Computed values

compound, symmetry, case, theory, remark, result, measured
Tl3AsSe3, R3m, "(11-20) surface, d_slab = 14.7 Å", HSE06@PBE, -, theoretical smallest direct gap 1.550 eV, bulk Tl3AsSe3 (R3m): band gap 1.3 eV
Ba2HfSe4, I4/mmm, -, BEEF-vdW, -, theoretical smallest direct gap 0.765 eV, -
Sr2HfS4, Pbam, "(100) surface, d_slab = 10.9 Å", HSE12s+SOC, -, theoretical smallest direct gap 2.326 eV, -
KAu3Sn3, Pmmn, "(100) surface, d_slab = 4.7 Å", vdW-DF-C09, doubtful: the gap is so narrow that the bands may be crossed or inverted, theoretical smallest direct gap 0.146 eV, -
CaO2, -, "thin (001)-oriented layer, slab thickness of about 14 Å", HISS, -, theoretical smallest direct gap 4.943 eV, -
PdRhSe3, R-3, "(10-10) surface, d_slab = 3.7 Å", GGA-PBEsol, -, theoretical smallest direct gap 0.257 eV, -
Bi2Se2Te, R3m, "sheet, 1 layer", HSE06+D3, -, theoretical smallest direct gap 1.760 eV; hole mass (harmonic mean over directions) 0.398 m_e, "bulk Bi2Se2Te (alloy, R-3m): band gap 0.25 eV (ARPES at 10-80 K)"
Cd5STe4, I-4m2, "(100) surface, d_slab = 9.0 Å", HSE12s, -, theoretical smallest direct gap 2.049 eV, -
Zn2SnSiAs4, I-42m, "(100) surface, 8.5 Å film", HISS, -, theoretical smallest direct gap 0.801 eV, -
YS2, C2/m, "(010) surface, d_slab = 4.3 Å", LDA, -, theoretical smallest direct gap 1.929 eV, -
Ac2S2Te, P-3m1, -, HSE, -, theoretical smallest direct gap 3.385 eV, -
LiAgMoO4, I-4, "(100) surface, d_slab = 10.1 Å", HSEsol, -, theoretical smallest direct gap 4.482 eV, -
MgAl2GeN4, I-42m, "(100) surface, d_slab = 6.8 Å", r²SCAN, doubtful: the gap is so narrow that the bands may be crossed or inverted, theoretical smallest direct gap 0.127 eV, -
TaTe4I, P-1, "sheet, 1 layer", rVV10, -, theoretical smallest direct gap 0.719 eV, -
YMoN3, Ama2, "(100) surface, 7.4 Å film", r2SCAN+SOC, -, theoretical smallest direct gap 2.348 eV, -
Sr2Pb, Pnma, "(001) surface, d_slab = 10.1 Å", HISS+SOC, "doubtful: the k-points may have missed a band edge, or a crossing of bands", theoretical smallest direct gap 0.155 eV, -
MgO, P63mc, -, HISS, -, theoretical smallest direct gap 6.264 eV, "MgO (Fm-3m): band gap 7.7 eV (direct, optical)"
ZrSeTe, P63mc, -, HSE06+D3(BJ), doubtful, theoretical smallest direct gap 0.948 eV, -
pyrite-type GeN2, Pa-3, -, HSE, -, theoretical smallest direct gap 4.427 eV, -
NbVO5, P21/m, "(010) surface, d_slab = 9.2 Å", HISS, -, theoretical smallest direct gap 3.917 eV, -
SrZnAsF, -, "thin (100)-oriented layer, roughly 8 Å in thickness, outermost As sites occupied by P", HSE, -, theoretical smallest direct gap 1.831 eV, -
MgHgS2, -, "thin (010)-oriented layer, slab thickness of about 9 Å, indexed in the ordered cell, Hg atoms nearest the surface replaced with Cd", HSE, -, theoretical smallest direct gap 2.360 eV, -
MgZn2Te3, Cc, -, HSE, -, theoretical smallest direct gap 2.472 eV, -
ZnGeO3, Pnma, "(100) surface, d_slab = 7.6 Å", HSE, -, theoretical smallest direct gap 3.321 eV, -
SnGe5, Cmc21, "(110) surface, d_slab = 12.3 Å, hydrogen termination", vdW-DF-C09, -, theoretical smallest direct gap 0.843 eV, -
Fr2NbSeBr5, I4mm, "(100) surface, d_slab = 15.1 Å", HSE12, -, theoretical smallest direct gap 2.792 eV, -
Ruddlesden–Popper NaLaTiO4, -, "(100) surface, d_slab = 7.5 Å", HSE, -, theoretical smallest direct gap 4.739 eV, -
AcScTeO6, P312, "(11-20) surface, d_slab = 5.4 Å", HSE, -, theoretical smallest direct gap 4.088 eV, -
KHBr2, P63/mmc, "(11-20) surface, d_slab = 10.2 Å", HSE, -, theoretical smallest direct gap 5.559 eV, -
CaAl2Te4, I422, "(100) surface, d_slab = 8.0 Å", sX-LDA, -, theoretical smallest direct gap 2.312 eV, -
FrCdP, P4/nmm, -, HSEsol+SOC, -, theoretical smallest direct gap 0.638 eV; hole mass (harmonic mean over directions) 0.193 m_e, -
Cs2Ga2As2O, C2/m, "(110) surface, d_slab = 11.4 Å", GGA-PBEsol, -, theoretical smallest direct gap 1.329 eV, -